Simulation summary

With AM05, we obtain for Rb2SiH5F (I4mm) (remark: without LO-TO splitting) a top zone-centre optical mode of 1774 cm^-1.

With PBEsol, we obtain for Hf$_2$In$_2$C (#166) (remark: without LO-TO splitting) a top zone-centre optical mode of 616 cm^-1.

With PET-OMat-S (machine-learned potential), we obtain for Li8Pb (I4/mmm) (remark: without LO-TO splitting) a top zone-centre optical mode of 330 cm^-1.

Calculations on TiTaGe (#129) with PET-OMat-S (machine-learned potential) (remark: without LO-TO splitting) yield a top zone-centre optical mode of 260 cm^-1.

Calculations on NbGa$_{12}$ (#204) with PET-OMat-S (machine-learned potential) (remark: without LO-TO splitting) yield a top zone-centre optical mode of 189 cm^-1.

With PET-OMat-S (machine-learned potential), we obtain for Ti$_2$CoPtSi$_2$ (#160) (remark: without LO-TO splitting) a top zone-centre optical mode of 293 cm^-1.

Calculations on C$_7$H$_4$F$_2$Se (#11) with rVV10 (remark: without LO-TO splitting) yield a top zone-centre optical mode of 3112 cm^-1.

Calculations on NiCuGaAl (F-43m) with PET-OMat-S (machine-learned potential) (remark: without LO-TO splitting) yield a top zone-centre optical mode of 272 cm^-1.

Calculations on In$_8$Ga$_3$ (#12) with PET-OMAD-S (machine-learned potential) (remark: doubtful: it relaxed to a cell whose proportions differ from the given one's by over 8%; without LO-TO splitting) yield a top zone-centre optical mode of 120 cm^-1.

Calculations on wurtzite mercuric telluride (#186) with MACE-MPA-0 (machine-learned potential) (remark: without LO-TO splitting) yield a top zone-centre optical mode of 121 cm^-1. Experimentally, HgTe (zinc blende, F-43m) has a highest zone-centre phonon of 116 cm⁻¹ (film, 1.5 K, resonant Raman scattering).

Calculations on Ti$_8$W (#139) with PET-OMAD-S (machine-learned potential) (remark: without LO-TO splitting) yield a top zone-centre optical mode of 237 cm^-1.

With PBEsol, we obtain for SrCaNI (#186) (remark: without LO-TO splitting) a top zone-centre optical mode of 438 cm^-1.

Calculations on Au3BiS4 (C2/m) with PET-OMAD-S (machine-learned potential) (remark: without LO-TO splitting) yield a top zone-centre optical mode of 318 cm^-1.

Calculations on SrMg$_2$Zn$_6$ (#71) with MACE-MPA-0 (machine-learned potential) (remark: without LO-TO splitting) yield a top zone-centre optical mode of 235 cm^-1.

Calculations on V$_2$NbCo$_3$ (#123) with HSEsol (remark: doubtful: it relaxed to a cell whose proportions differ from the given one's by over 8%; without LO-TO splitting) yield a top zone-centre optical mode of 312 cm^-1.

Calculations on LiCoC$_2$O$_6$ (#148) with HSE06 (remark: without LO-TO splitting) yield a top zone-centre optical mode of 1490 cm^-1.